Simulation summary

Crystal	Symmetry	Case	experiment	Method	Remark	Mean atomic volume [Å³/atom]
Zr2CO	R-3m	at 6 GPa	-	hybrid DFT (HSE06)	-	12
AgCu5	P4/mmm, #123	external pressure of 20 GPa	-	EAM (force field)	-	11
V2MoTe6	C2/m	-	-	rVV10	-	26
rutile O2V	P42/mnm, #136	-	volume = 9.77 Å³/atom (diffraction)	DFT (PBEsol)	-	10
ordered InP0.5As0.5	C2/m, #12	-	-	DFT (r2SCAN)	-	22
AlB2-type B2Mn	-	-0.75% [1-100] uniaxial strain	unstrained B2Mn (P6/mmm): volume = 7.92 Å³/atom (diffraction)	DFT (r2SCAN)	-	8
CsCl-type CuPd	-	external pressure of 4 GPa	CuPd (Pm-3m) at ambient pressure: volume = 13.34 Å³/atom (diffraction)	SCAN	-	13
ordered MnFe2Al0.5In2.5	I4/mmm, #139	-	-	MACE-MPA-0 (machine-learned potential)	-	16
BaO3	Aea2, #41	external pressure of 10 GPa	-	DFT (PBEsol)	-	14
Al2As3Ga4P3	P-4m2, #115	-	-	r²SCAN+D4	-	21
ordered CuGa0.5Al0.5O2	Pnnm, #58	-	-	DFT (PBEsol)	-	10
HRb3Te	Pm-3m, #221	-	-	PET-OMat-S+D3(BJ) (machine-learned potential)	-	34
AsB4N2P	R3m, #160	-1% [0001] uniaxial strain	-	DFT (r2SCAN)	-	9
CdZr	P4/nmm, #129	-	-	DFT (PBEsol)	-	21
Cd3S2Sn2Te3	R-3m, #166	-	-	DFT (r2SCAN)	doubtful: the cell's symmetry or starting geometry may have kept it from a lower structure	26
delafossite CuAlO2	R-3m	-	volume = 10.04 Å³/atom (diffraction)	hybrid DFT (HSE06)	-	10
hcp Pt	P63/mmc, #194	-	Pt (Fm-3m): volume = 15.09 Å³/atom (diffraction)	DFT (r2SCAN)	-	15
Pb4SnTe5	Immm, #71	-	-	PET-OMAD-S (machine-learned potential)	-	33
wurtzite MgTe	P63mc, #186	-2% [11-20] uniaxial strain	unstrained MgTe (P63mc): volume = 32.42 Å³/atom (diffraction)	LAK	-	34
CLaLuN2O2	P3m1, #156	-	-	mBEEF	-	15
Al3CuGa2O8	Imm2, #44	-	-	DFT (r2SCAN)	-	10
Al2C4TiV5	P3m1, #156	-	-	DFT (PBEsol)	-	11
ordered Rb3Au2Br0.5Cl0.5	I4/mmm, #139	-	-	PET-OMat-S (machine-learned potential)	-	36
Hf4GaGeC2	P-6m2	-	-	DFT (r2SCAN)	-	16
LiGaS2	I-42d	-	LiGaS2 (Pna21): volume = 19.90 Å³/atom (diffraction)	PET-MAD-S 1.6 (machine-learned potential)	-	20
SnPb4S2Te3	Cm	-	-	DFT (r2SCAN)	-	31
Al6BInN8	P3m1, #156	-	-	r²SCAN+SOC	-	10
AsCaCdSbSr	Cmc21, #36	-1% [100] uniaxial strain	-	DFT (PBEsol)	-	28
tiemannite (HgSe)	-	-1% (110) biaxial strain	unstrained HgSe (F-43m): volume = 28.07 Å³/atom (diffraction)	DFT (PBEsol)	-	29
C2Mo3N2Ta	P3m1, #156	-	-	DFT (PBEsol)	-	10
InNbO4	P2/c, #13	-	volume = 11.96 Å³/atom (diffraction)	r²SCAN+D3(BJ)	-	12
anorpiment (As2S3)	-	-	volume = 24.42 Å³/atom (diffraction)	DFT-LDA	-	22